Ga2Se2Te in I41md by DFT-PBEsol -> electron band mass 0.35 m0
Be4IrAl in F-43m, no. 216 by mBJ -> electron band mass 0.22 m0
ordered In0.5Ga0.5P in P-42_1m, no. 113, superlattice period 2 + 2 by DFT-HSE06 -> electron band mass 0.31 m0; vs lab value: In0.5Ga0.5P (alloy, F-43m): electron mass 0.092 m_e (film, optically detected cyclotron resonance)
K2BiSbS2Te2 in Pm, no. 6, superlattice period 3 + 3 by DFT-PBEsol -> electron band mass 0.18 m0
LiNaTaNbSe6 in Amm2, no. 38, superlattice period 2 + 2 by DFT-r2SCAN -> electron band mass 0.93 m0
AgPN2 in I-42d, no. 122 by DFT-r2SCAN -> electron band mass 0.48 m0
ZnCd5Se2Te4 in P3m1, no. 156 by vdW-DF-C09 -> electron band mass 0.05 m0
CsScTe2 in R-3m, no. 166 by DFT-PBEsol -> electron band mass 0.51 m0
delafossite AgInO2 by r2SCAN+D4 -> electron band mass 0.32 m0
CsRbH2Te2 in P21/m, 2 + 2 superlattice by DFT (LDA) -> electron band mass 0.30 m0
CsRbCu2SSe in Amm2, 1 + 1 superlattice by DFT-HSE06 -> electron band mass 0.42 m0
SiGeSe2S2 in P21, 2 + 2 superlattice by rVV10 -> electron band mass 0.75 m0